{"compound": "Zr₅Ge₃C (11-20) surface", "space_group": "P6₃/mcm, no. 193", "method": "r2SCAN", "work function Φ [eV]": 4.36}
{"compound": "zirconium pyrophosphate", "space_group": "Pnnm, no. 58", "experimental value": "ZrP2O7 (Pbca): volume 14.01 Å³/atom (diffraction)", "method": "r2SCAN", "volume per atom [Å³ per atom]": 15.7}
{"compound": "HgInAlSe₄ (100) surface", "space_group": "I-4, no. 82", "method": "r2SCAN+rVV10", "E_vac − E_VBM [eV]": 6.20}
{"compound": "VAsO₄", "space_group": "Pbcn, no. 60", "method": "r2SCAN+rVV10", "volume per atom [Å³ per atom]": 12.4}
{"compound": "Sc₃Se₂S", "space_group": "Immm, no. 71", "method": "r2SCAN", "crystal density [g/cm3]": 4.61, "E_hull (compound itself excluded from the hull) [meV per atom]": 45, "cohesion energy [eV per atom]": 5.25, "N(EF) [per eV per atom]": 0.50}
{"compound": "Cr5N6", "space_group": "P63/mcm", "system": "interstitial Co", "method": "r2SCAN", "effective volume of one added cobalt atom [Å³]": 7.8, "change in total magnetic moment of the cell on adding one Co atom [μ_B]": 3}
{"compound": "Ca₄Ge₂O", "space_group": "P2₁/m, no. 11", "method": "r2SCAN", "magnetization M [Bohr magnetons per atom]": 0.00}
{"compound": "Al₂SnTe (001) surface", "space_group": "I-42d, no. 122", "method": "r2SCAN", "surface energy σ [J/m2]": 0.68}
{"compound": "In₅Sn (131) surface", "space_group": "Cmmm, no. 65", "method": "r2SCAN", "remark": "perhaps lowered by a distortion", "surface energy σ [J/m2]": 0.28}
{"compound": "MAX-phase Ti₂AlN", "system": "neutral Va_Al center", "method": "r2SCAN with the RPA's correction", "RPA-corrected aluminum vacancy formation energy [eV]": 3.23}
{"compound": "weberite-type Na₂NiCrF₇", "method": "HSE06", "remark": "the magnetic order is undecided", "largest atom-resolved magnetic moment [μ_B]": 2.42, "magnetization [T]": 0.08, "energy of the lowest non-ferromagnetic order relative to the ferromagnetic state [meV per magnetic atom]": -3}
{"compound": "BaYCuSe₃", "space_group": "Cmcm, no. 63", "method": "HSE06", "computed Eg^dir [eV]": 2.08}
{"compound": "B₂CS", "space_group": "I-42d, no. 122", "method": "the RPA on formation and cohesion (on r2SCAN's orbitals)", "ΔEf^RPA [eV per atom]": -0.30, "cohesive energy in the random-phase approximation [eV per atom]": 5.56}
{"compound": "boron monosulfide", "space_group": "P6₃/mmc, no. 194", "method": "optB86b-vdW", "volume per atom [Å³ per atom]": 13.7}
{"compound": "Cu₆TaNbS₈ (100) surface", "space_group": "P-4m2, no. 115", "method": "r2SCAN", "surface energy σ [J/m2]": 0.65}
{"compound": "HgGaSbTe", "space_group": "R3m, no. 160", "system": "Kᵢ center", "method": "the study of a defect (r2SCAN+rVV10, against HSE06's band edges)", "ΔEf of the defect at midgap under optimal growth conditions for its formation [eV]": 1.76, "formation energy of the interstitial with the Fermi level at midgap, referenced to the pure element [eV]": -0.35}
{"compound": "Al₂TeS₂", "space_group": "I4₁md, no. 109", "system": "neutral Va_S center", "method": "r2SCAN", "vacancy-induced change in total magnetic moment [μ_B]": 0.00}
{"compound": "ZrWSi (101) surface", "space_group": "Pnma, no. 62", "method": "r2SCAN", "work function Φ [eV]": 3.67}
{"compound": "RbPt₁₀Ge₄ (001) surface", "space_group": "P4/mmm, no. 123", "method": "r2SCAN", "surface energy σ [J/m2]": 0.18}
{"compound": "cubic LAO", "system": "neutral Va_O center, O-rich", "method": "HSE06", "ΔEf [eV]": 6.37}
{"compound": "NbV₅C₃ (021) surface", "space_group": "C2/m, no. 12", "method": "r2SCAN+rVV10", "surface energy σ [J/m2]": 3.25}
{"compound": "protoenstatite (magnesium metasilicate)", "system": "Sᵢ center", "method": "the study of a defect (r2SCAN, against HSE06's band edges)", "ΔEf of the defect at midgap under optimal growth conditions for its formation [eV]": 3.66, "formation energy of the interstitial with the Fermi level at midgap, referenced to the pure element [eV]": 3.66}
{"compound": "α-niobium dioxide", "space_group": "I4₁/a, no. 88", "experimental value": "formation enthalpy -795 kJ/mol (298 K)", "method": "r2SCANh", "E_form [eV per atom]": -2.81}
{"compound": "LuPt₂Si (110) surface", "space_group": "Pnma, no. 62", "method": "r2SCAN", "work function Φ [eV]": 4.36}
{"compound": "TiAu₃", "space_group": "Pmmn, no. 59", "method": "r2SCAN", "largest atom-resolved magnetic moment [μ_B]": 0.56, "magnetization [T]": 0.00, "magnitude of the spin polarisation P at the Fermi energy [%]": 0.00, "energy of the lowest non-ferromagnetic order relative to the ferromagnetic state [meV per magnetic atom]": -24}
{"compound": "Mg₂HgCdS₄", "space_group": "I-42m, no. 121", "method": "HSE06", "computed Eg^dir [eV]": 2.59, "crystal density [g/cm3]": 4.21, "E_hull (compound itself excluded from the hull) [meV per atom]": 14}
{"compound": "rock-salt lead telluride", "space_group": "Fm-3m, no. 225", "method": "G₀W₀@r2SCAN (with r2SCAN's spin-orbit coupling added)", "computed G0W0+SOC direct band gap [eV]": 0.31, "computed energy of the minimum direct gap above Eg in G₀W₀ with SO coupling [eV]": 0.00}
{"compound": "calcium tellurite", "space_group": "P2₁, no. 4", "method": "HSE06", "computed band gap [eV]": 4.13}
{"compound": "ScGa₃₁O₄₈", "space_group": "R3, no. 146", "method": "B3LYP", "E_form [eV per atom]": -2.00}
{"compound": "InAl₃Sb₄", "space_group": "P-43m, no. 215", "system": "Fe_Al center", "method": "the study of a defect (r2SCAN+rVV10, against HSE06's band edges)", "ΔEf of the defect at midgap under optimal growth conditions for its formation [eV]": 1.28}
{"compound": "PtAsS", "space_group": "Pca2₁, no. 29", "method": "r2SCAN", "E_form [eV per atom]": -0.44}
{"compound": "Cu₂MgSiTe₂S₂", "space_group": "C2, no. 5", "method": "DD-r2SCANH with spin-orbit coupling", "computed band gap [eV]": 2.30}